Calculated properties

Formula	Space group	System	Functional	Remark	Result	experiment
Pb7O4(BO3)Br3	C2/c, monoclinic	-	DFT-PBE	it relaxed far from the starting structure	lattice constant a 16.920 Å; lattice constant b 9.055 Å; lattice constant c 22.032 Å	-
EuCdGeSe4	Ama2, orthorhombic	-	r²SCAN+D3	-	computed band gap 0.17 eV	band gap 2.25 eV
orthorhombic perovskite scandium aluminate	-	-	optB88-vdW	-	bulk modulus 215 GPa	bulk modulus 218 GPa (orthorhombic perovskite, 298 K)
Bi3(TeO6)(BO3)	P63	on the r2SCAN structure	an optimally tuned hybrid with spin-orbit coupling	-	computed least direct gap 4.12 eV	-
zirconium silicon sulfide	P4/nmm, tetragonal	-	HSEsol	-	Debye temperature 593 K	-
Li2EuGeS4	I-42m, tetragonal	-	vdW-DF2	-	volume 22.1 Å³/atom	-
disilicon dinitride oxide	Cmc21, orthorhombic	-	vdW-DF3-opt2	-	lattice constant a 8.923 Å; lattice constant b 5.501 Å; lattice constant c 4.869 Å	a = 8.872, b = 5.492, c = 4.849 Å (diffraction, on the paper's own axes)
Heusler Rh2CuSn	-	-	revPBE+D3	-	lattice constant a 6.107 Å	a = 6.146 Å (L21 Heusler, powder, 298 K)
YGa	Cmcm, orthorhombic	-	r²SCAN+rVV10	-	lattice constant a 4.302 Å; lattice constant b 10.839 Å; lattice constant c 4.057 Å	a = 4.302, b = 10.86, c = 4.073 Å (diffraction, on the paper's own axes)
NiSO4·H2O	C2/c, monoclinic	-	vdW-DF2	-	isotropic shear modulus 30.3 GPa; isotropic Young's modulus 78.1 GPa; isotropic Poisson's ratio 0.289; elastic constant C11 144 GPa; elastic constant C12 62.2 GPa; elastic constant C13 37.2 GPa	-
perovskite rubidium manganese fluoride	-	-	r²SCAN0	-	lattice constant a 4.213 Å	a = 4.24 Å (cubic perovskite, 300 K, X-ray diffraction)
Mn3Sn	P63/mmc, hexagonal	-	RPBE	-	bulk modulus 75 GPa	bulk modulus 64.5 GPa (hexagonal kagome, antiferromagnetic, single crystal, 300 K, resonant ultrasound spectroscopy)
Zr2Ga	I4/mcm, tetragonal	-	DFT-PBE	-	volume 20.5 Å³/atom	volume 20.39 Å³/atom (diffraction)
tungsten tetraboride	P63/mmc, hexagonal	-	revPBE+D3	-	lattice constant a 2.915 Å; lattice constant c 10.926 Å	-
A15 niobium-germanium	-	-	HSEsol	-	volume 16.5 Å³/atom	volume 17.25 Å³/atom (diffraction)
KCu3S2	C2/m	-	r²SCANh	-	computed least direct gap 1.51 eV	band gap 1.46 eV (powder, UV-vis absorption)
iron(II) oxide	Fm-3m, cubic	-	r²SCAN+D4	-	formation energy -1.29 eV/atom	formation enthalpy -263.68 kJ/mol, or -1.3664 eV/atom (298 K)
body-centered cubic lithium	-	-	RPBE	-	lattice constant a 3.480 Å	a = 3.5 Å (bcc, 298 K)
hexagonal InGaO3	-	-	HSEsol	-	lattice constant a 3.292 Å; lattice constant c 11.940 Å	a = 3.31, c = 12.039 Å (database record of J. Inorg. Nucl. Chem. 30)
chalcopyrite copper indium telluride	-	-	DFT-PBEsol	-	elastic constant C33 67.8 GPa; elastic constant C44 28.6 GPa; elastic constant C66 29.2 GPa	-
Co3Sn2S2	R-3m	-	hybrid DFT (HSE06)	-	magnetic moment 0.43 μB/atom	saturation moment per atom 0.1314 μB (single crystal, magnetisation)
B1 magnesium oxide	-	-	BLYP	-	bulk modulus 146 GPa	bulk modulus 162 GPa (300 K)
Na7Co2O6	C2/c	-	AM05	-	lattice constant a 14.868 Å; lattice constant b 5.759 Å; lattice constant c 10.478 Å; cell angle β 105.11 degrees	-
marcasite-type ruthenium diantimonide	-	-	HSE06, corrected for spin-orbit coupling	-	computed band gap 0.52 eV	band gap 0.3 eV (powder, 300 K, thermal activation of conductivity)